Calculations on hcp Ni (P63/mmc) with DFT-PBE yield a magnetization M of 0.65 μB per atom. When Ni (Fm-3m) is measured, the saturation moment per atom is 0.616 μB.
Calculations on BiCrTi (P-62m, No. 189) with rev-vdW-DF2 (remark: doubtful) yield a magnetization M of 0.79 μB per atom.
Calculations on NiFeCl4 (C2/m, No. 12) (+1.6% uniaxial strain along [010], other dimensions held) with rev-vdW-DF2 yield a magnetization M of 1.00 μB per atom.
Calculations on Co6WNb (P-6m2, No. 187) with DFT-r2SCAN (remark: doubtful) yield a magnetization M of 0.37 μB per atom.
Calculations on TaNb2VO8 (P2/m, No. 10) (-1% biaxial strain in the (100) plane) with DFT-PBE (remark: doubtful) yield a magnetization M of 0.21 μB per atom.
Calculations on MoCrTaC3 (P3m1, No. 156) (+2% biaxial strain in the (0001) plane, other dimensions held) with DFT-PBEsol yield a magnetization M of 0.28 μB per atom.
Calculations on VSi5C5Sn (Cm, No. 8) with DFT-PBEsol yield a magnetization M of 0.04 μB per atom.
With DFT-PBEsol, we obtain for M'-TaDyO4 (-1% uniaxial strain along [010]) (remark: not the ground state) a magnetization M of 0.83 μB per atom.
With DFT-PBEsol, we obtain for LiErH2F2 (R3m, No. 160) (at 8 GPa) a magnetization M of 0.50 μB per atom.
With DFT (LDA), we obtain for Pd3FeMn2 (Cmmm, No. 65) a magnetization M of 1.77 μB per atom.
Calculations on PbNi2O3 (Cmmm) (at 6 GPa) with TPSS yield a magnetization M of 0.19 μB per atom.
Calculations on GaMn12Y2Ge11 (P6mm, No. 183) with DFT-PBE yield a magnetization M of 0.89 μB per atom.
With RPBE, we obtain for antiperovskite InCo3N (-1% uniaxial strain along [111]) a magnetization M of 0.60 μB per atom.
With optB88-vdW, we obtain for PtNi2Co (P2/m, No. 10) a magnetization M of 0.82 μB per atom.
With optB88-vdW, we obtain for V2W2S7Se (Pm, No. 6) a magnetization M of 0.10 μB per atom.
With mBJ, we obtain for CdMnTe2 (Cm) (+1.5% biaxial strain in the (001) plane, other dimensions held) a magnetization M of 0.00 μB per atom.
With DFT-PBE, we obtain for ZnNi2O4 (Fd-3m) (+3.6% biaxial strain in the (111) plane) a magnetization M of 0.29 μB per atom.
Calculations on CrTaC2 (P4/mmm, No. 123) with DFT-r2SCAN yield a magnetization M of 0.63 μB per atom.
Calculations on MnMg (Pm-3m, No. 221) with DFT (LDA) yield a magnetization M of 0.00 μB per atom.
Calculations on NiMn2 (P4/nmm, No. 129) with DFT (LDA) yield a magnetization M of 0.00 μB per atom.
Calculations on VSe (Cmcm) (+2% biaxial strain in the (001) plane) with DFT-PBEsol yield a magnetization M of 0.00 μB per atom.
Calculations on PtPdNi2 (C2/m) (+1% uniaxial strain along [100]) with DFT-PBEsol yield a magnetization M of 0.50 μB per atom.
With DFT-PBEsol, we obtain for TiV2NbO8 (Pm) a magnetization M of 0.24 μB per atom.
With DFT-PBE, we obtain for PtFeLaGe2 (I-4m2, No. 119) (-3% biaxial strain in the (001) plane) a magnetization M of 0.46 μB per atom.